Simulation summary

Task: estimate the r2SCAN+U result for VO2 [P4/mnc].
Answer: mean atomic volume 11.3 Å³ per atom
As measured, VO2 (P21/c) has a volume of 9.84 Å³/atom (diffraction).

Q: What does r2SCAN+rVV10 give for Rh5As4P [P21/c]?
A: The enthalpy of formation is -0.59 eV/atom.

Q: What does DFT (r2SCAN) give for Fe2YGeC [Cmcm] (no spin)?
A: The enthalpy of formation is -0.25 eV/atom.

Q: What does DFT (r2SCAN) give for FeAlGe2 [Cmmm]?
A: The mean atomic volume is 15.7 Å³ per atom.

Task: estimate the DFT (r2SCAN) result for LaH2 [Pnma].
Answer: theoretical electronic band gap 0.00 eV
Experiment gives LaH2 (Fm-3m) a band gap of 0 eV (metallic, no gap).

Task: estimate the hybrid DFT (HSE06) result for RbBC8 [Ama2].
Answer: theoretical direct band gap 0.19 eV

Task: estimate the DFT (r2SCAN) result for MoMg3 [P4/nmm].
Answer: mean atomic volume 20.7 Å³ per atom

Task: estimate the DFT (r2SCAN) result for B2S3 [I213].
Answer: B0 8 GPa

Q: What does r2SCAN+rVV10 give for FeSO4·5H2O [P-1] (remark: the magnetic order is undecided)?
A: The net magnetic moment μ is 0.19 μ_B/atom.

Task: estimate the DFT (r2SCAN) result for Ni8Fe12Mg3B6 [Fm-3m].
Answer: mean atomic volume 10.6 Å³ per atom

Q: What does r2SCAN+rVV10 give for SeO2 [Pbcm] (no spin)?
A: The enthalpy of formation is -0.72 eV/atom.
Experiment gives SeO2 (P42/mbc) a formation enthalpy of -53.9 kcal/mol (298 K).

Task: estimate the DFT (r2SCAN) result for TiGeO4 [Cmmm].
Answer: mean atomic volume 9.9 Å³ per atom